compound	symmetry	system	experiment	theory	remark	maximum zone-center phonon frequency (no LO-TO splitting) [1/cm]
HgCd7S6Te2	P3m1	-	-	Stillinger-Weber (force field)	without LO-TO splitting	368
orthorhombic SiSe$_2$	-	-	highest zone-centre phonon 515 cm⁻¹ (bulk chain structure of edge-sharing tetrahedra, Raman)	PBEsol+D3	doubtful: it relaxed to a cell whose proportions differ from the given one's by over 8%; without LO-TO splitting	507
orthorhombic TaNbMo$_2$P$_4$	Amm2	-	-	MACE-MPA-0 (machine-learned potential)	without LO-TO splitting	262
trigonal Te	-	uniaxial strain ∥ [1$\bar{1}$00]: +0.8%	unstrained Te (hexagonal (trigonal) tellurium, P3121): highest zone-centre phonon 141.1 cm⁻¹ (Raman)	SevenNet-l3i5 (machine-learned potential)	without LO-TO splitting	101
hexagonal CsBa$_2$AsCl$_2$	P$\bar{6}$m2	-	-	MACE-MPA-0 (machine-learned potential)	without LO-TO splitting	154
cubic SrF$_2$	-	-	highest zone-centre phonon 383 cm⁻¹ (fluorite, 300 K)	GGA-PBEsol	without LO-TO splitting	284
orthorhombic TaW$_2$Mo	Pmmm	-	-	EAM (force field)	without LO-TO splitting	241
trigonal LaScO$_3$	P3m1	-	-	GGA-PBEsol	without LO-TO splitting	576
monoclinic In$_4$SeS$_3$	Pm	-	-	GGA-PBEsol	without LO-TO splitting	308
alpha-Ge$_3$N$_4$	-	under an applied pressure of 4 GPa	Ge3N4 (Fd-3m) at ambient pressure: highest zone-centre phonon 856 cm⁻¹ (powder, Raman spectroscopy)	PET-MAD-S 1.6 (machine-learned potential)	without LO-TO splitting	912
Co3Cu2	Immm	-	-	MACE-MPA-0 (machine-learned potential)	without LO-TO splitting	241
orthorhombic Mn$_2$FeNi$_3$	Pmmm	-	-	PET-OMat-S (machine-learned potential)	without LO-TO splitting	261
monoclinic Ga$_2$AlPAs$_2$	Pm	-	-	SevenNet-0 (machine-learned potential)	without LO-TO splitting	355
C	-	ultrathin sheet, uniaxially strained in-plane by -0.5%, normal to a shortest lattice vector	-	rSCAN	doubtful: the k-mesh, or the interpolation on it, may be too coarse; without LO-TO splitting	1637
cubic Ca$_2$PbZrO$_6$	Fm$\bar{3}$m	-	-	MACE-MPA-0 (machine-learned potential)	without LO-TO splitting	795
trigonal SiC	P3m1	(10$\bar{1}$0) in-plane biaxial strain of +2.4%	unstrained SiC (3-layer polytype, F-43m): highest zone-centre phonon 795 cm⁻¹ (Raman)	GGA-PBEsol	without LO-TO splitting	875